With vdW-DF3-opt1, we obtain for Si3O4 in P2_1/c a volume of 9.8 Å³/atom.

With GGA-PBEsol, we obtain for Co4Lu3Y in Cm a volume of 18.1 Å³/atom.

With r2SCAN-L, we obtain for AgNa3Cl3Br in Pm-3m a volume of 22.3 Å³/atom.

Calculations on AuCa2O2Cl in R-3m with r²SCAN yield a volume of 19.0 Å³/atom.

Calculations on Mo5Ti3 in Im-3m with GGA-PBEsol yield a volume of 15.2 Å³/atom.

Calculations on LiNbO3-type TiZnO3 in R3c (ε_[1-100] = -0.8%, uniaxial) with r²SCAN yield a volume of 10.2 Å³/atom.

Calculations on Mo3C2P in R32 with DFT-LDA yield a volume of 11.4 Å³/atom.

With DFT-LDA, we obtain for PbCdAg2S2Se2 in Fmm2 a volume of 25.4 Å³/atom.

With MACE-MPA-0 (machine-learned potential), we obtain for PbCdCu2Te4 in I-42m a volume of 32.1 Å³/atom.

With PET-OMat-S (machine-learned potential), we obtain for ordered Sn0.25Ge0.75S0.25Se0.75 in R3m a volume of 24.2 Å³/atom.

With GGA-PBEsol, we obtain for Rb4HCl3 in Cmmm (at 2 GPa) a volume of 30.0 Å³/atom.

With r2SCAN+D4, we obtain for InTl2Cs3O6 in C2/m a volume of 17.7 Å³/atom.

With r²SCAN, we obtain for Gd2Co2Si3Ge3 in C2 a volume of 16.6 Å³/atom.

Calculations on NbK2F4 in I4/mmm with DFT-LDA yield a volume of 16.0 Å³/atom.

With MACE-MPA-0 (machine-learned potential), we obtain for NiPdO2 in R-3m ((0001) in-plane biaxial strain of -1%) a volume of 11.3 Å³/atom.

Calculations on MoZrHfN3 in P-6m2 with r2SCAN+SOC yield a volume of 11.2 Å³/atom.

With MS-PBEl, we obtain for GaMoNbTi in Cmm2 a volume of 16.1 Å³/atom.

Calculations on YNaO2 in C2/m with r2SCAN+D3(BJ)-ATM yield a volume of 13.6 Å³/atom. When YNaO2 (C2/c) is measured, the volume is 13.62 Å³/atom (diffraction).

With GGA-PBEsol, we obtain for ZrSrO3 in Imma a volume of 13.8 Å³/atom. In the lab, ZrSrO3 (Pnma) shows a volume of 13.79 Å³/atom (diffraction).

Calculations on Ru3ZrC in Pm-3m with HSE yield a volume of 13.3 Å³/atom.

With r2SCAN+D3(BJ)-ATM, we obtain for NbWSe3Te in P3m1 a volume of 22.8 Å³/atom.

With r²SCAN, we obtain for In2Co in I4/mcm (remark: doubtful) a volume of 19.2 Å³/atom. When In2Co (Fddd) is measured, the volume is 18.46 Å³/atom (diffraction).

Calculations on ZnHg2Se3 in Cm with r2SCAN+D3(BJ) yield a volume of 26.7 Å³/atom.

Calculations on AgLaMg4 in P4/mmm with r2SCAN+rVV10 yield a volume of 23.2 Å³/atom.